When unstrained SrO2 (I4/mmm) is measured, the volume is 13.76 Å³/atom (diffraction).
Q: What does PET-OMat-S (machine-learned potential) give for strontium dioxide [Pnma, orthorhombic] (biaxial ε_∥ = +1%, (010) plane)?
A: The cell volume per atom is 18 Å³ per atom.

Task: estimate the PBEsol result for iron gallium germanide (Fe6GaGe) [P-6m2, hexagonal] (biaxial ε_∥ = -1%, (0001) plane).
Answer: cell volume per atom 11 Å³ per atom